[DFT (PBEsol)] LaSi2TaO8 (I-4m2) (remark: doubtful: it includes the strain energy of another functional's geometry): enthalpy of formation = -2.87 eV per atom
[DFT-LDA] CrFeBr4 (Cm): electronic density of states near the Fermi level (within about 0.2 eV) = 0.885 states/eV per atom, spin polarization near the Fermi level = -32.58 %, maximum spin magnetic moment on a single atom = 3.428 μB
[rSCAN] tetragonal ZrHf2CN2 (#139), biaxially strained by -2.4% in the (001) plane: electronic density of states near the Fermi level (within about 0.2 eV) = 0.217 states/eV per atom
[r²SCAN+rVV10] CsLiH4SO5 (Cm), -1.5% biaxial strain in the (001) plane: calculated VBM–CBM gap = 4.97 eV
[DFT (PBE)] cubic Ga6Hf2C (#225): electronic density of states near the Fermi level (within about 0.2 eV) = 0.603 states/eV per atom
[r2SCAN meta-GGA] tetragonal CoCuAg (#107), at 3 GPa: net magnetic moment μ = 0.59 Bohr magnetons per atom
[DFT (PBEsol)] half-Heusler BiNiLu: cell volume per atom = 20.9 Å^3/atom
[DFT (PBE)] A15 Ta3Ge (#223): enthalpy of formation = -0.15 eV per atom
[PET-OMat-S (machine-learned potential)] ZrMnGa2 (Cmmm): B0 = 101 GPa
[DFT (PBEsol)] tetragonal Hf2PbBaO6 (#123), strained +6.75% in shear between [110] and [001]: E_strained − E_unstrained = 16.07 meV/atom, stress in shear = 5.429 GPa
[HSE06@PBE] Bi2Se2Te, sheet (remark: doubtful): E_vac − E_VBM = 6.23 eV
[r2SCAN meta-GGA] trigonal Fe8Ta3Sc (#156), non-spin-polarized: electronic density of states near the Fermi level (within about 0.4 eV) = 1.397 states/eV per atom
[MACE-MPA-0 (machine-learned potential)] trigonal BeHgCdTe3 (#156): cell volume per atom = 32.0 Å^3/atom
[PET-MAD-S 1.6 (machine-learned potential)] monoclinic Ti3NbO8 (#12): cell volume per atom = 10.8 Å^3/atom
[r2SCAN meta-GGA] monoclinic Ti3WO8 (#12), biaxially strained by -1% in the (001) plane: longest W bond length in the first coordination shell = 1.971 Å, relative change in the (001) interplanar spacing = 1.341 %
[DFT (PBEsol)] YInGa2O6 (R3) (remark: doubtful): mh* (harmonic average over directions) = 1.865 m_0
[DFT (PBEsol)] monoclinic Au4Pd (#12), biaxially strained by +3% in the (010) plane (remark: doubtful): E_strained − E_unstrained = 11.48 meV/atom
[HSE06 hybrid DFT] trigonal TiSiC2 (#156), biaxially strained by -2.4% in the (0001) plane: calculated lowest direct band-gap energy E_dir = 1.459 eV
[GFN1-xTB (tight binding)] W (Im-3m): cell volume per atom = 17.1 Å^3/atom [measured: volume = 15.85 Å³/atom (298 K, diffraction)]
[revPBE] Pt3Te2, 2D slab, +2% equibiaxial in-plane strain (remark: doubtful): electronic density of states near the Fermi level (within about 0.2 eV) = 0.353 states/eV per atom
[DFT (PBE)] SnS2, 2D slab, uniaxial ε = -1.6% along the shortest lattice translation: E_strained − E_unstrained = 2.411 meV/atom, 2D uniaxial stress σ (positive in tension) = -1.136 N/m
[PBE+U] MnAl2O4 spinel (Fd-3m): maximum spin magnetic moment on a single atom = 4.570 μB [measured: ordered moment = 3.3 μB (spinel, for Mn, neutron diffraction)]
[DFT (PBE)] monoclinic Ru2GeSi (#4), uniaxial strain ∥ [010]: -0.75%: longest Ru bond length in the first coordination shell = 2.983 Å, mean transverse strain ε_trans = 0.277 %
[MS2] CuBiTe2 (P3m1) (remark: doubtful): mean Fermi velocity ⟨vF⟩ = 3.676 10⁵ m/s